Computed values

HSE12s+SOC predicts that CaPt₃Cu₂ (No. 191) has a volume of 17 Å³ per atom.
PET-MAD-S 1.6 (machine-learned potential) gives InAlPAs (No. 156) a volume of 24 Å³ per atom.
GGA-PBEsol predicts that La₄SnPb₃O₄ (No. 107) has a volume of 23 Å³ per atom.
SG4 gives ordered YSn₀.₅Ge₀.₅ (No. 6) a volume of 24 Å³ per atom.
SevenNet-l3i5 (machine-learned potential) predicts that Zr₄PdAg (No. 65) has a volume of 21 Å³ per atom.
r²SCAN gives AuCu (No. 51) a volume of 15 Å³ per atom. Experimentally, AuCu (P4/mmm) has a volume of 14.39 Å³/atom (diffraction).
SCAN predicts that BaGe₃Si (No. 107) has a volume of 24 Å³ per atom.
HSE06 predicts that Cd2Si2PAs3 (C2) has a volume of 23 Å³ per atom.
r²SCAN gives Na₃RbAg₂Bi₂ (No. 6) a volume of 31 Å³ per atom.
LDA gives Li₂MgPbSe₃S (No. 1) a volume of 24 Å³ per atom.
GGA-PBEsol predicts that bixbyite diindium trioxide (No. 206) (+3% biaxial strain in the (111) plane) has a volume of 14 Å³ per atom. Experimentally, unstrained In2O3 (Ia-3) has a volume of 12.94 Å³/atom (diffraction).
MS1 predicts that GaAl₂N₃ (No. 9) has a volume of 11 Å³ per atom.
MS2 gives L10 MnNi (P4/mmm) a volume of 12 Å³ per atom. Experimentally, it has a volume of 11.89 Å³/atom (diffraction).
MS2 gives Au (Fm-3m) a volume of 17 Å³ per atom. Measurements on Au (Fm-3m) find a volume of 16.96 Å³/atom (diffraction).
r2SCAN+D3(BJ) predicts that HfZrSnSe6 (P312) (-0.5% biaxial strain in the (0001) plane) has a volume of 26 Å³ per atom.
HSE06 gives V₃Cr₂W₇ (No. 71) a volume of 14 Å³ per atom.
rev-vdW-DF2 gives Ag₃Cu (No. 123) a volume of 16 Å³ per atom.
GGA-PBEsol gives strontium nickelate (No. 186) a volume of 12 Å³ per atom.
PET-MAD-S 1.6+D3(BJ) (machine-learned potential) gives Rb2ZrCl4Br2 (I4/mmm) a volume of 30 Å³ per atom.
PET-OMat-S (machine-learned potential) predicts that LiYAuGa (No. 216) has a volume of 20 Å³ per atom.
MACE-MPA-0 (machine-learned potential) gives ordered BaS₀.₇₅Te₀.₂₅ (No. 47) a volume of 36 Å³ per atom.
GGA-PBEsol predicts that tellurium(VI) oxide (No. 167) has a volume of 12 Å³ per atom. When TeO3 (R-3c) is measured, the volume is 11.35 Å³/atom (diffraction).
r²SCAN gives Nb₈Ag (No. 139) (+0.5% biaxial strain in the (001) plane) a volume of 18 Å³ per atom.
r²SCAN gives In₄Al₂NSbAs₄ (No. 6) (+1% uniaxial strain along [100]) a volume of 25 Å³ per atom.
GGA-PBEsol gives LiNi7 (Fm-3m) a volume of 10 Å³ per atom.
HSE06 predicts that CeFeGe₃ (No. 107) has a volume of 18 Å³ per atom.
r2SCAN+SOC gives TiIrGe (No. 187) (-0.75% uniaxial strain along [0001]) a volume of 15 Å³ per atom.
HSE06 predicts that TaV3Ga4 (Cm) has a volume of 15 Å³ per atom.
SG4 gives indium orthotantalate (No. 65) a volume of 12 Å³ per atom. Experimentally, InTaO4 (P2/c) has a volume of 11.98 Å³/atom (diffraction).
r2SCAN+D4 gives Cu₈SF₆ (No. 148) a volume of 12 Å³ per atom.
r2SCAN+D3(BJ) predicts that BiSbOS₂ (No. 129) (+1.5% biaxial strain in the (001) plane) has a volume of 21 Å³ per atom.
optB88-vdW gives Zn4STe3 (Cm) a volume of 27 Å³ per atom.